We ran PET-OMAD-S (machine-learned potential) on LiMg7 [P-6m2, no. 187] and found that its E_f is -0.02 eV atom⁻¹. In experiments on K3OI (Pm-3m) at ambient pressure, the volume is 29.49 Å³/atom (diffraction). When antiperovskite K3OI (at 4 gigapascals) is calculated with PBEsol+D3(BJ), the volume is 24.2 A^3/atom. We ran r2SCAN meta-GGA on PbBe2P2 [P-3m1, no. 164] and found that its calculated band gap Eg is 0.00 eV. When epsilon-ZrH2 [I4/mmm] is calculated with DFT (PBEsol), the density of states N(E) averaged over approximately EF ± 0.2 eV is 0.194 states/eV per atom, the average Fermi velocity is 4.509 10⁵ m/s, the Voigt–Reuss–Hill shear modulus is 34.95 GPa, the Young's modulus (Voigt–Reuss–Hill average) is 96.86 GPa, the elastic modulus C11 is 245.1 GPa and the elastic modulus C12 is 95.94 GPa.